TaAl in Cmmm, (010) surface, 19.0 Å film / LDA (remark: doubtful: it includes the strain energy of another functional's geometry) / surface energy: 2.32 J/m²
TiO2-II in Pbcn, (100) surface, 4.5 Å film / LDA / calculated band gap: 3.03 eV; vs observed: TiO2 (Pbcn): band gap = 3.18 eV (powder, nanostructure, valence-loss EELS and UV-VIS diffuse reflectance)